DFT results

[r2SCAN meta-GGA] tetragonal TiTaC2 in P4/mmm: volume = 10.7 Å³/atom
[r2SCAN meta-GGA] tetragonal HgInGaTe4 in I-4, +2.25% (001) biaxial strain, out-of-plane dimension fixed (remark: without LO-TO splitting): highest zone-center phonon = 197 cm-1
[GLLB-SC] trigonal Sn2PtS6 in P-3m1 (remark: doubtful): hole mass (harmonic mean over directions) = 1.480 m_e
[HSE06 hybrid DFT] Cs2PtI6 in Fm-3m: calculated band gap = 1.43 eV [experimental value: optical gap 1.3 eV (powder, UV-vis-NIR with integrating sphere)]
[rev-vdW-DF2] rock salt lead selenide in Fm-3m, uniaxial strain ∥ [110]: +3%: volume = 29.7 Å³/atom [experimental value: unstrained PbSe (Fm-3m): volume 28.45 Å³/atom (120 K, diffraction)]
[GFN1-xTB (tight binding)] Pb3Se2Te in P-3m1, -0.75% biaxial strain in the (0001) plane (remark: without LO-TO splitting): highest zone-center phonon = 189 cm-1
[PBE0@PBE] hexagonal cadmium sulfide (CdS) in P63mc: calculated smallest direct gap = 2.769 eV [experimental value: CdS (sphalerite, F-43m): band gap 2.42 eV (298 K)]
[PBE+D3(BJ)] PbSiN2 in P3m1: formation energy = -0.18 eV/atom
[PBE+D3(BJ)] trigonal ZrTiBr3Cl3 in P31m, -0.5% equibiaxial strain in (0001): lattice constant a = 6.479 Å, lattice constant c = 5.969 Å, density = 3.712 g/cm³, mean distance to the nearest neighbour = 2.509 Å, shortest distance from Zr to its first shell of neighbours = 2.512 Å, longest distance from Zr to its first shell of neighbours = 3.031 Å
[PBE+U] cubic yttrium orthoferrite (YFeO3) in Pm-3m, same cell size and shape as YAlO3: magnetic moment = 0.81 μB/atom
[DFT (PBEsol)] rhombohedral Sc2AlBiO6 in R3, R3 ordered phase, 38% dissimilar pairs: energy relative to the R3 order with 100% unlike pairs = -14.44 meV/atom
[HSE06@PBE] AlBN2, sheet: ionization potential = 6.28 eV